DFT results

We ran HSE06 on Mn4Pt2CuAg (C222) (remark: not the ground state) and found that its bulk modulus is 119 GPa.

We ran N12 on Ba2SrPbSe4 (P2/m) and found that its computed widest gap near the Fermi level is 2.239 eV and its computed gap between filled and empty levels is 2.239 eV.

When a neutral Sb vacancy (V_Sb) in Sc6WSb2 (P31m) (27-atom cell) is calculated with r2SCAN, the mean outward shift of the defect site's first shell of neighbours is 0.006 Å and the largest shift of a host atom is 0.122 Å.

When a neutral native Ac interstitial (Ac_i) in AcHgO6I (P312) (27-atom cell) is calculated with mBEEF, the computed widest gap near the Fermi level is 1.050 eV and the computed gap between filled and empty levels is 0.000 eV.

When the BaO3 (010) surface (Aea2) (3.6 Å film) is calculated with HSE06, the electron affinity is 1.33 eV.

We ran TASK on the (0001) face of beryllium oxide (BeO) (P63/m) (8.3 Å film) and found that its ionization energy is 7.68 eV.

In the lab, bulk MoTe2 (P63/mmc) shows a smallest direct gap of 1.06 eV (spectroscopic ellipsometry). We ran revTPSS on a sheet of molybdenum ditelluride (MoTe2) (P-6m2) (1 layer) and found that its computed smallest direct gap is 1.104 eV.

We ran PBEsol on RbLi2F3 (Immm) and found that its electron effective mass is 0.56 electron masses.

We ran r²SCAN+rVV10 on O substituting for N in LaRh2Si2N (I4/mmm) (1 in 5) and found that its density of states within about 0.4 eV of the Fermi level is 0.363 states/eV per atom.

We ran PBEsol on Ta3Nb2VC6 (C2/m) and found that its density of states within about 0.4 eV of the Fermi level is 0.401 states/eV per atom, its shear modulus (Hill average) is 220.0 GPa, its Young's modulus (Hill average) is 539.4 GPa, its Poisson's ratio (Hill average) is 0.226, its longitudinal speed of sound in a polycrystal is 7.495 km/s and its transverse speed of sound in a polycrystal is 4.460 km/s.

When a substitutional Pb impurity at the Sc site (Pb_Sc) in Y2Sc2GaN5 (R-3m) (1 in 6) is calculated with r²SCAN+rVV10, the substitution energy is 7.03 eV.

When Hf substituting for Y in MgY2Rh4P3 (C222) (1 in 6) is calculated with TM (remark: doubtful: it includes the strain energy of another functional's geometry), the substitution energy is 0.97 eV.

When YTaN2 (P63/mmc) is calculated with vdW-DF3-opt1 (remark: doubtful: it includes the strain energy of another functional's geometry), the formation energy is -1.74 eV per atom.

We ran r2SCAN on the (110) surface of IrGaGe2 (Cmcm) (10.7 Å film) and found that its mean distance to the nearest neighbour is 2.481 Å, its distance between the film's outermost nuclei is 9.397 Å and its shortest distance between two atoms is 2.413 Å.

When Zr2VC (P63/mmc) is calculated with r2SCAN, the formation energy is -0.31 eV per atom.

When La2Ni4GaSi3 (P-4m2) is calculated with r2SCAN, the lattice constant a is 4.103 Å and the lattice constant c is 9.717 Å.

We ran HISS on the (101) surface of Pt4Au (I4/m) (10.0 Å film) and found that its density of states within about 0.2 eV of the Fermi level is 0.656 states/eV per atom.

We ran BEEF-vdW on Pd substituting for Y (15-fold site) in Y5Si3 (P63/mcm) (1 in 20) (remark: doubtful: it includes the strain energy of another functional's geometry) and found that its substitution energy is 1.23 eV.

We ran HSE06 on a substitutional In impurity at the Ga site (In_Ga) in LaPd2Ga (R-3m) (1 in 8) and found that its density of states within about 0.4 eV of the Fermi level is 0.435 states/eV per atom.

When Ti substituting for Li in LiLa2FeO6 (R-3) (1 in 4) is calculated with PBEsol (remark: not the ground state), the net spin moment of the cell is 9 μB and the largest spin moment on one atom is 1.847 μB.

We ran SG4 on Hf15B3C2N10 (Cm) (far pair) and found that its density of states within about 0.4 eV of the Fermi level is 0.223 states/eV per atom.

We ran HISS on a (100) film of CaAgCuSi2 (about 8 Å thick, with Pd for the outermost Ag) and found that its work function is 4.17 eV.

When a substitutional Se impurity at the O site (Se_O) in delafossite silver aluminate (R-3m) (1 in 26) is calculated with LDA (remark: doubtful: it includes the strain energy of another functional's geometry), the substitution energy is 5.80 eV.

When the BaAg2Te2 (010) surface (Pnma) (4.6 Å film) is calculated with r2SCAN (remark: doubtful: it includes the strain energy of another functional's geometry), the surface energy is 0.39 J/m².